Computed values

With DFT-LDA, we obtain for Ag2CuSn in P3m1, No. 156 (at 6 GPa) an average volume per atom of 16 A^3/atom.
With PBE+D3(BJ), we obtain for WMoS2Se2 in Pm an average volume per atom of 19 A^3/atom.
Calculations on CsCl-type indium monoantimonide in Pm-3m, No. 221 with r²SCAN yield an average volume per atom of 27 A^3/atom. When InSb (F-43m) is measured, the volume is 34.12 Å³/atom (diffraction).
With GGA-PBE, we obtain for In2AlP2As in Cm, No. 8 (+2% uniaxial strain along [010]) a calculated E_gap of 1.0 eV.
With MACE-MPA-0 (machine-learned potential), we obtain for Si2N2O (disilicon dinitride oxide) in Cmc2_1, No. 36 (+3% biaxial strain in the (001) plane) (remark: without LO-TO splitting) a top zone-centre optical mode of 963 cm-1.
Calculations on Mo4As3P in C2 (-0.5% biaxial strain in the (100) plane) with DFT-LDA yield a calculated E_gap of 0.0 eV.
With GGA-PBEsol, we obtain for ordered PdGe0.5Si0.5 in P2_1/m, No. 11 a shortest Pd–neighbor distance in the first coordination shell of 2.424 Å and a longest Pd bond length in the first coordination shell of 3.028 Å.
Calculations on Ba2H3NO6 in P-62m, No. 189 with GGA-PBEsol yield a static dielectric constant of 10.
Calculations on L11 PtCu (+2% uniaxial strain along [0001], other dimensions held) with WC yield a calculated E_gap of 0.0 eV.
Calculations on α-lithium aluminium oxide (-2.4% biaxial strain in the (0001) plane) with HSE06@PBE yield a calculated E_gap of 8.9 eV.
Calculations on strontiofluorite (strontium difluoride) with revPBE (remark: doubtful) yield a harmonic mean of the directional hole effective masses of 2.432 m₀.
Calculations on GaScN2 in P3m1 (on the lattice of GaAlN2) with GGA-PBEsol yield a calculated E_gap of 3.0 eV.
Calculations on La3ScO6 in R3, No. 146 (+0.8% biaxial strain in the (0001) plane) with GGA-PBEsol yield a strain energy of 1.477 meV/atom and an average in-plane stress (tensile positive) of 1.891 GPa.
With GGA-PBEsol, we obtain for HfSiN2O in Cc (on the lattice of GeSiN2O) an average nearest-neighbor distance ⟨d_NN⟩ of 1.712 Å and a Hf-site bond length averaged over the 4 nearest neighbours of 2.003 Å.
With DFT-LDA, we obtain for Ge2Ga2S5 in P-3m1, No. 164 an E_form of -0.5 eV atom⁻¹.
Calculations on monoclinic RhBi2 (+3% biaxial strain in the (001) plane) with GGA-PBEsol yield an average volume per atom of 25 A^3/atom. Measurements on unstrained RhBi2 (P21/c) find a volume of 24.14 Å³/atom (diffraction).